Simulation summary

PBE run on WTi₄C₅ (R3̄m, No. 166), under uniaxial strain of +3.6% in the [0001] direction finished: calculated band-gap energy = 0.00 eV
PBEsol run on Ni₂CuZn₃ (P4/mmm, No. 123), ε_biax = +2% in the (110) plane finished: calculated band-gap energy = 0.00 eV
HSE06@PBE run on ordered In₀.₅Ga₀.₅Te (P6̄m2, No. 187) finished: calculated band-gap energy = 0.59 eV
PBEsol run on TaNb₅N₆ (C2/m, No. 12) finished: calculated band-gap energy = 0.00 eV
GFN1-xTB (tight binding) run on γ-Si₃N₄ finished: calculated band-gap energy = 4.55 eV [measured: band gap 4.8 eV (cubic spinel, powder, soft X-ray absorption and emission spectroscopy)]
HSE06@PBE run on PbS, free-standing 2D crystal finished: calculated band-gap energy = 2.10 eV
LAK run on ordered Hf₀.₅Zr₀.₅N (P6̄m2, No. 187), under uniaxial strain of -0.5% in the [11̄00] direction finished: calculated band-gap energy = 0.00 eV
PBE+D3(BJ) run on ordered Sb₂Se₀.₇₅Te₀.₂₅ (P3m1, No. 156), with the lattice vectors of Bi₈Se₃Te finished: calculated band-gap energy = 0.00 eV
HSE03 run on NaCuH2S2 (Pccm), -1% biaxial strain in the (010) plane finished: calculated band-gap energy = 2.76 eV
PBE+D3(BJ) run on CdZnSi₂O₆ (R3, No. 146), (0001) in-plane biaxial strain of +4.5%, no out-of-plane cell relaxation finished: calculated band-gap energy = 2.40 eV
HSE06@PBE run on Mg₃Zn₅S₇Se (P3m1, No. 156) finished: calculated band-gap energy = 2.84 eV
PBE+D3(BJ) run on GaP (F4̄3m, No. 216), with the lattice vectors of InP (remark: doubtful: so small a gap may close between the k-points) finished: calculated band-gap energy = 0.02 eV [measured: unstrained GaP (cubic (Td)): band gap 2.35 eV (single crystal, indirect)]
HSE06@PBE run on MgBeS₄ (P2₁/c, No. 14) finished: calculated band-gap energy = 3.05 eV
HSE06 run on P₂Se₅ (Fdd2, No. 43) finished: calculated band-gap energy = 1.27 eV
GLLB-SC run on Al2Se3 (R3), +1.5% biaxial strain in the (0001) plane finished: calculated band-gap energy = 2.56 eV [measured: unstrained Al2Se3 (α): band gap 3.1 eV]
PBE run on FePtNi₂ (Pmmm, No. 47) finished: calculated band-gap energy = 0.00 eV